{"compound": "Cd3HgO4", "space_group": "C2/m", "method": "DFT (PBE)", "calculated E_gap [eV]": 0.41}
{"compound": "Ga2AlPAs2", "space_group": "Pm", "method": "HSE06@PBE", "calculated E_gap [eV]": 1.84}
{"compound": "cubic lithium iodide", "space_group": "Fm-3m", "system": "pressurized to 3 GPa", "method": "HSE06 hybrid DFT", "calculated E_gap [eV]": 5.26, "experiment": "LiI (NaCl structure, Fm-3m) at ambient pressure: band gap 6.1 eV"}
{"compound": "Lu2Se3", "space_group": "R-3c", "system": "on the lattice of Lu2S3", "method": "r2SCAN meta-GGA", "calculated E_gap [eV]": 1.97}
{"compound": "Mo3Si", "space_group": "Fm-3m", "method": "r2SCAN meta-GGA", "calculated E_gap [eV]": 0.00, "experiment": "Mo3Si (Pm-3n): band gap 0 eV (a metal, no gap)"}
{"compound": "K2ClBr", "space_group": "R-3m", "method": "DFT (PBEsol)", "calculated E_gap [eV]": 4.54}
{"compound": "monoclinic Sc2AlGa3N6", "space_group": "Cm", "system": "pressurized to 1.5 GPa", "method": "HSEsol", "calculated E_gap [eV]": 3.13}
{"compound": "orthorhombic ordered Hf0.5Zr0.5O2", "space_group": "Cmmm", "method": "GW (G₀W₀@LDA)", "calculated E_gap [eV]": 5.49}